Within GGA-PBE, SiGe (space group P-6m2) (+1.6% uniaxial strain along [11-20]) is found to have a lowest zone-centre optic mode frequency (negative when imaginary) of 51.96 cm-1.

Within DFT-LDA, Cs2HgCl4 (cesium tetrachloromercurate) (space group P21) is found to have a calculated smallest direct gap of 2.744 eV.

Within HSE06@PBE, a sheet of Bi2BrICl4 (in-plane ε_xx = ε_yy = +0.5%) is found to have a calculated bandgap of 3.86 eV.

Au2CuSn (space group Pmm2) was studied in GGA-PBEsol, where its formation energy per atom equals -0.04 eV per atom.

Within PET-OMat-S (machine-learned potential), NbSiC2 (space group P3m1) (-0.8% biaxial strain in the (0001) plane) is found to have a volume per atom of 12.3 Å³/atom.

Within PBE+U, Cs5RbMn2O5 (space group Cm) is found to have a formation energy per atom of -1.47 eV per atom.

Within DFT-LDA, HfTiN2 (space group P-6m2) (biaxially strained by -3% in the (10-10) plane) is found to have a magnetic moment of 0.00 μB/atom.

Sr2CP2Cl2 (space group C2/m) (biaxially strained by -3% in the (001) plane) was studied in PET-OMat-S+D3(BJ) (machine-learned potential), where its lowest zone-centre optic mode frequency (negative when imaginary) equals 47.74 cm-1.

Within AM05, LiMnSb2 (space group P4/nmm) is found to have a maximum local spin moment of 3.358 μB.

Al4PAs3 (space group Amm2) was studied in GGA-PBEsol (remark: without LO-TO splitting), where its highest optical phonon frequency at Γ equals 400 cm-1.

Sr2CaF6 (space group Immm) (biaxially strained by +2.4% in the (001) plane) was studied in GGA-PBEsol, where its static dielectric constant ε_0 equals 8.9.

Within r²SCAN+rVV10, Ge2SbSe2I3 (space group Cmcm) (remark: doubtful: it includes the strain energy of another functional's geometry) is found to have a formation energy per atom of -0.35 eV per atom.

ScHfCu2 (space group Pm) was studied in GGA-PBEsol (remark: doubtful), where its near-Fermi-level density of states (DOS, window half-width ≈ 0.2 eV) equals 0.679 states/eV per atom.

PbSiGe2 (space group Pmm2) was studied in rSCAN (remark: doubtful), where its near-Fermi-level density of states (DOS, window half-width ≈ 0.2 eV) equals 0.044 states/eV per atom.

Within PW91, LaIrSi3 (space group I4mm) is found to have a volume per atom of 18.3 Å³/atom. In experiments on it, the volume is 18.04 Å³/atom (diffraction).

CoPdNi (space group P3m1) (+3% biaxial strain in the (11-20) plane) was studied in GGA-PBEsol, where its lattice strain perpendicular to the (11-20) planes equals -1.880 %.